Within PET-OMat-S (machine-learned potential), Cd4MnSe4Te (I-4) is found to have a volume per atom of 30 Å^3/atom.

Within SOGGA, FeMgSe (P-3m1) is found to have a magnetic moment of 0.8 μB per atom.

Within rigid-ion Morse (force field), BaAl2O4 (P6322) (-1.2% biaxial strain in the (0001) plane) is found to have a volume per atom of 15 Å^3/atom. Experiment gives unstrained BaAl2O4 (P6322) a volume of 14.82 Å³/atom (diffraction).

SrMg2La (Fm-3m) was studied in PET-OMat-S (machine-learned potential) (remark: without LO-TO splitting), where its highest optical phonon frequency at Γ equals 181 1/cm.

CsTlTcFCl5 (P4_2mc) was studied in r2SCAN+SOC, where its density of electronic states g(E) within roughly 0.4 eV on either side of the Fermi level equals 0.850 states/eV per atom and its configurational energy (Imm2 ordering taken as zero) equals -3.087 meV/atom.

Within r²SCAN, CrCo (Pnma) is found to have a volume per atom of 11 Å^3/atom.

ScCu3P2 (P-3m1) was studied in rev-vdW-DF2, where its formation energy from the elements equals -0.5 eV per atom.

Within r²SCAN, AlInB8P6Sb4 (Pm) (-1% [010] uniaxial strain) is found to have a computed band-gap energy of 0.3 eV.